DFT results

When SnVS$_4$ (space group P2/m) is calculated with vdW-DF-cx, the cell volume per atom is 19.9 Å³ per atom.
When ordered Hf$_{0.5}$Zr$_{0.5}$N (space group P-6m2) is calculated with PET-OMAD-S (machine-learned potential), the cell volume per atom is 11.5 Å³ per atom.
We ran DFT (PBE) on niobium carbide (NbC) (space group F-43m) and found that its cell volume per atom is 14.3 Å³ per atom. When NbC (Fm-3m) is measured, the volume is 11.16 Å³/atom (diffraction).
When fcc palladium is calculated with LAK, the cell volume per atom is 16.3 Å³ per atom. Measurements on Pd (Fm-3m) find a volume of 14.75 Å³/atom (diffraction).
We ran SCAN on ordered Ba$_{0.5}$Ca$_{0.5}$PbTi$_2$O$_6$ (space group Amm2) (remark: doubtful: it relaxed to a cell whose proportions differ from the given one's by over 8%) and found that its cell volume per atom is 12.8 Å³ per atom.
We ran SevenNet-l3i5 (machine-learned potential) on RuVO4 (space group Cmmm) and found that its cell volume per atom is 10.7 Å³ per atom.
When antifluorite rubidium selenide is calculated with DFT (PBEsol), the cell volume per atom is 42.0 Å³ per atom. Measurements on it find a volume of 42.97 Å³/atom (diffraction).
When ordered Mg$_{0.5}$Zn$_{0.5}$Te (space group P3m1) is calculated with PET-MAD-S 1.6 (machine-learned potential), the cell volume per atom is 31.1 Å³ per atom.
When Al$_3$Co (space group Pm-3m) is calculated with DFT (PBEsol), the cell volume per atom is 13.4 Å³ per atom.
We ran SevenNet-l3i5 (machine-learned potential) on Ba$_2$S$_3$ (space group I4$_1$md) and found that its cell volume per atom is 29.9 Å³ per atom.
When BeCo$_2$Ti (space group Fm-3m) is calculated with DFT (PBE), the cell volume per atom is 10.9 Å³ per atom.
When CdBiS2I (space group C2/m) is calculated with DFT (PBEsol), the cell volume per atom is 26.1 Å³ per atom.
We ran DFT (PBEsol) on NbTaBa$_3$O$_8$ (space group R3m) and found that its cell volume per atom is 17.3 Å³ per atom.
When face-centered cubic magnesium is calculated with DFT (PBE), the cell volume per atom is 23.0 Å³ per atom. In the lab, Mg (P63/mmc) shows a volume of 23.24 Å³/atom (diffraction).
We ran PET-MAD-S 1.6 (machine-learned potential) on Zn$_6$VTi (space group P4/mmm) and found that its cell volume per atom is 14.0 Å³ per atom.
We ran SevenNet-l3i5 (machine-learned potential) on BaSr3Al2Nb2O12 (space group I4mm) and found that its cell volume per atom is 12.7 Å³ per atom.